Na$_3$H$_2$At in I4/mmm, (001)-plane biaxial strain: +2% | r2SCAN (remark: without LO-TO splitting) | highest zone-center phonon frequency 783 cm-1
Al$_2$O$_3$ (aluminum(III) oxide) in P6$_3$/mmc, 12 GPa | AM05 | volume 9 Å³/atom; vs experimental value: Al2O3 (R-3c) at ambient pressure: volume 8.53 Å³/atom (diffraction)
Pt$_2$Mo in Immm, (100)-plane biaxial strain: +1.6% | HISS | volume 15 Å³/atom; vs experimental value: unstrained Pt2Mo (Immm): volume 14.77 Å³/atom (diffraction)
KBC in P-6m2 | LDA | formation energy 0.1 eV/atom